{"compound": "Co4LaGe3P9", "space_group": "R3, rhombohedral", "method": "DFT-r2SCAN", "heat of formation [eV per atom]": -0.6}
{"compound": "wolframite-type magnesium tungsten oxide", "space_group": "P2/c, monoclinic", "method": "rev-vdW-DF2", "heat of formation [eV per atom]": -2.6, "measured": "formation enthalpy -345.2 kcal/mol (298 K)"}
{"compound": "SnZnRhSc", "space_group": "F-43m, cubic", "method": "DFT-r2SCAN", "heat of formation [eV per atom]": -0.6}
{"compound": "Pb2Sb2Te5", "space_group": "P-3m1", "method": "r2SCAN+rVV10", "heat of formation [eV per atom]": -0.3}
{"compound": "V3NiS6", "space_group": "P-1, triclinic", "method": "DFT-r2SCAN", "heat of formation [eV per atom]": -1.0}
{"compound": "bromine chloride (BrCl)", "space_group": "P4122, tetragonal", "method": "r2SCAN+D4", "heat of formation [eV per atom]": -0.1}
{"compound": "Nb2ThSrO8", "space_group": "C2, monoclinic", "method": "DFT-r2SCAN", "heat of formation [eV per atom]": -3.4}
{"compound": "brannerite-type magnesium metavanadate", "method": "r2SCAN+rVV10", "heat of formation [eV per atom]": -2.7, "measured": "formation enthalpy -2200 kJ/mol (298 K, Kubaschewski's thermochemical tables)"}
{"compound": "Cd3Si8C8", "space_group": "P3m1, trigonal", "method": "DFT-r2SCAN", "heat of formation [eV per atom]": -0.2}
{"compound": "Pt2Li3BC", "space_group": "P-6m2, hexagonal", "method": "r2SCAN+rVV10", "heat of formation [eV per atom]": -0.5}
{"compound": "MgAuAl", "space_group": "F-43m", "method": "DFT-r2SCAN", "heat of formation [eV per atom]": -0.5}
{"compound": "B3 lithium chloride", "method": "DFT-r2SCAN", "heat of formation [eV per atom]": -2.1, "measured": "LiCl (cubic, Fm-3m): formation enthalpy -408 kJ/mol"}
{"compound": "Ta2LaLi2O7", "space_group": "I4/mmm, tetragonal", "method": "DFT-r2SCAN", "heat of formation [eV per atom]": -3.0}
{"compound": "ZnMg2AsP", "space_group": "P2/m, monoclinic", "method": "DFT-r2SCAN", "heat of formation [eV per atom]": -0.6}
{"compound": "CaTi4CN4", "space_group": "R-3m", "method": "DFT-r2SCAN", "heat of formation [eV per atom]": -1.6}
{"compound": "RhCsS2", "space_group": "R-3m, rhombohedral", "method": "DFT-r2SCAN", "heat of formation [eV per atom]": -0.9}
{"compound": "NbTa3C2S4", "space_group": "P3m1, trigonal", "method": "optB86b-vdW", "heat of formation [eV per atom]": -1.0}
{"compound": "Al2Be2Cu2Co3", "space_group": "I4mm, tetragonal", "method": "DFT-r2SCAN", "heat of formation [eV per atom]": -0.3}
{"compound": "SnLaI5", "space_group": "Cmcm, orthorhombic", "method": "r2SCAN+rVV10", "heat of formation [eV per atom]": -1.1}
{"compound": "lutetium tetraboride (LuB4)", "space_group": "P4/mbm, tetragonal", "method": "DFT-r2SCAN", "heat of formation [eV per atom]": -0.6}
{"compound": "aluminum orthovanadate (AlVO4)", "space_group": "Cc, monoclinic", "method": "DFT-r2SCAN", "heat of formation [eV per atom]": -2.8}
{"compound": "LiAg3Te4", "space_group": "Pnma", "method": "r2SCAN+rVV10", "heat of formation [eV per atom]": -0.2}
{"compound": "PtRbCs", "space_group": "P63/mmc, hexagonal", "method": "r2SCAN+rVV10", "heat of formation [eV per atom]": 0.0}
{"compound": "bismuth tribromide (BiBr3)", "space_group": "C2/m, monoclinic", "method": "HSE06+D3", "heat of formation [eV per atom]": -0.8, "measured": "BiBr3 (P21/c): formation enthalpy -264 kJ/mol, or -0.684 eV/atom"}